HfSnCl6 (P312)
functional: r2SCAN+rVV10
calculated VBM–CBM gap: 3.47 eV

Ni4ZnGa (Amm2)
functional: r²SCAN
largest atom-resolved magnetic moment: 0.31 μB
saturation magnetisation μ_0M_s: 0.11 T
absolute spin polarisation at the Fermi level: 45 %
E(lowest non-FM order) − E(FM): 5 meV per magnetic atom

TiAuAl (F-43m)
functional: r2SCAN with spin-orbit coupling
Eg (r2SCAN+SOC): 0.76 eV

TaW2B3 (Cmcm), no spin
functional: GGA-PBE
heat of formation: -0.53 eV/atom

KLiZnO2 (C2/m)
functional: HSE06
calculated VBM–CBM gap: 3.96 eV

NaAs4O6Br (P6mm)
functional: rev-vdW-DF2
calculated VBM–CBM gap: 2.30 eV

Li3ZnGaGe4 (P63mc)
functional: GGA-PBE
heat of formation: -0.23 eV/atom

TmOI (P4/nmm)
functional: GGA-PBE
atomic volume: 26.1 Å³/atom
measured: volume 23.08 Å³/atom (diffraction)

Li5NiSb2 (P-4m2)
functional: r²SCAN
atomic volume: 15.9 Å³/atom

Ca2Eu2Sb2O (I4/mmm)
functional: GGA-PBE
largest atom-resolved magnetic moment: 6.54 μB
saturation magnetisation μ_0M_s: 0.84 T
absolute spin polarisation at the Fermi level: 99 %
E(lowest non-FM order) − E(FM): 1 meV per magnetic atom

LaCuSnS3 (Cmcm)
functional: GGA-PBEsol
density: 5.40 g/cm³

Si3KrO6 (I41/amd)
functional: r²SCAN
magnetization M: 0.00 Bohr magnetons per atom